Calculations on La2TeSeO6F2 [P1] with r²SCAN yield a density ρ of 4.475 g/cm3, an average nearest-neighbor distance of 1.969 Å, an a-axis length of 4.629 Å, a length of lattice vector b of 6.857 Å, a c-axis lattice parameter of 7.349 Å and an average bond length from Se to its 3 closest atoms of 1.706 Å.
Calculations on Zr6C [P-31m] with PET-MAD-S 1.6 (machine-learned potential) yield an elastic constant C44 of 42.13 GPa, a max. Γ phonon freq. (computed cell) of 493.5 cm-1, a Poisson's ratio νH in the Hill approximation of 0.263, a longitudinal sound velocity vl (polycrystalline) of 4.989 km s⁻¹, an aggregate shear-wave velocity VS of 2.829 km s⁻¹ and a Debye temperature derived from elastic moduli of 337.7 K.
Calculations on Fe2IrAu [C2/m] with GGA-PBEsol yield a calculated bandgap energy of 0.0 eV.
With GGA-PBEsol, we obtain for Ba4SSe3 [Cmmm] (-1.2% biaxial strain in the (100) plane) (remark: without LO-TO splitting) an ω_max(Γ) of 177 cm-1.
With r2SCAN-L, we obtain for In2NP [Pmc21] an E_form of -0.1 eV atom⁻¹.
Calculations on TaVPd2 [P4mm] with r²SCAN yield an average volume per atom of 15 Å³/atom.
Calculations on AgPS [Pnma] (-2.4% biaxial strain in the (001) plane) with LAK yield a calculated minimum vertical band gap of 0.937 eV.
Calculations on NbCo5 [Cmmm] with HSE (remark: doubtful: the cell isn't fully relaxed) yield a DOS within ~0.4 eV of EF of 0.406 states/eV per atom, a spin polarization P close to the Fermi level of 3.02 % and a maximum atom-resolved spin moment of 2.048 Bohr magnetons.
Calculations on AlNiCu [P4mm] with PBEsol+SOC yield a calculated bandgap energy of 0.0 eV.
Calculations on Be2ZnHgS4 [P-42m] with PET-OMat-S (machine-learned potential) yield a Voigt–Reuss–Hill shear modulus of 35.58 GPa, a VRH Young's modulus of 92.05 GPa, an elastic constant C11 of 104.6 GPa, an elastic constant C12 of 54.17 GPa, an elastic constant C13 of 59.42 GPa and an elastic constant C33 of 114.9 GPa.
With GGA-PBEsol, we obtain for NbNiRhAl3 [I4/mmm] an average volume per atom of 14 Å³/atom.
Calculations on In4N2PSb [Cm] with r²SCAN yield a softest optical mode frequency at q = 0 (negative if unstable) of 44.12 cm-1.
Calculations on Nd2AuZnSi2 [P-6m2] with SevenNet-0 (machine-learned potential) yield a Voigt–Reuss–Hill shear modulus of 23.11 GPa, a VRH Young's modulus of 63.43 GPa, an elastic constant C11 of 128.4 GPa, an elastic constant C12 of 81.16 GPa, an elastic constant C13 of 64.33 GPa and an elastic constant C33 of 90.83 GPa.
Calculations on InGa4Al3As8 [R3m] with GGA-PBEsol yield an average volume per atom of 23 Å³/atom.
With GGA-PBEsol, we obtain for Pt2Mo-type VNi2 [Immm] (+3% uniaxial strain along [001], other dimensions held) a softest optical mode frequency at q = 0 (negative if unstable) of 187.1 cm-1.
With HSE, we obtain for CrB4 [Immm] (biaxially strained by -1.6% in the (001) plane) a softest optical mode frequency at q = 0 (negative if unstable) of 420.8 cm-1.
Calculations on VIr7 [Fm-3m] with DFT-LDA yield an average volume per atom of 14 Å³/atom.
With HSE, we obtain for Nb6Cd3Ag [Amm2] a calculated bandgap energy of 0.0 eV.
Calculations on V4WC4 [I4/m] with GFN1-xTB (tight binding) yield an average volume per atom of 9 Å³/atom.
With HSE, we obtain for TiTaCu2 [P-6m2] a softest optical mode frequency at q = 0 (negative if unstable) of 56.00 cm-1.
With PBE0, we obtain for Pb3Zn2Te5 [I-4m2] (on the lattice of Hg3Zn2Te5) (remark: doubtful) a calculated minimum vertical band gap of 1.020 eV.
Calculations on Si7C [I-42m] (2.5 GPa) with r²SCAN yield an a-axis length of 5.138 Å, a c-axis lattice parameter of 10.17 Å, a density ρ of 2.579 g/cm3, an average nearest-neighbor distance of 2.081 Å, a shortest Si–neighbor distance in the first coordination shell of 1.933 Å and a longest Si bond length in the first coordination shell of 2.380 Å.
Calculations on V5WC3 [P3m1] (on the lattice of Nb5WC3) with r²SCAN yield an average nearest-neighbor distance of 2.088 Å and a V-site bond length averaged over the 3 nearest neighbours of 2.081 Å.
Calculations on rock-salt ZnO [Fm-3m] (-0.5% uniaxial strain along [001]) with r2SCAN50 yield an average volume per atom of 9 Å³/atom. Experiment gives unstrained ZnO (P63mc) a volume of 11.90 Å³/atom (293 K, diffraction).
With HSE, we obtain for Li2HfBr2I4 [C2/m] a calculated minimum vertical band gap of 3.220 eV.
Calculations on BaS3 [Aea2] with HSE yield a calculated minimum vertical band gap of 2.244 eV. When BaS3 (P-421m) is measured, the optical gap is 2.6 eV (give or take 0.1, at room temperature, from a Tauc plot of transmittance, on a polycrystalline film).
Calculations on ZrRh [Pnma] with rMS-RPBEl yield an average volume per atom of 18 Å³/atom. When it is measured, the volume is 19.66 Å³/atom (diffraction).
With M06-SX, we obtain for Al3NAs2 [I-4m2] a calculated minimum vertical band gap of 1.194 eV.
Calculations on Pd3TeS3Se2 [Cm] with rVV10 yield a softest optical mode frequency at q = 0 (negative if unstable) of 76.08 cm-1.
Calculations on ZnSc2SSe3 [P1] with DD-r2SCANH yield a calculated bandgap energy of 3.3 eV.
Calculations on BaLaRuO4 [I4mm] with r²SCAN yield an E_form of -2.5 eV atom⁻¹.
Calculations on WAlO4 [C2/m] with GAM (remark: without LO-TO splitting) yield an ω_max(Γ) of 837 cm-1.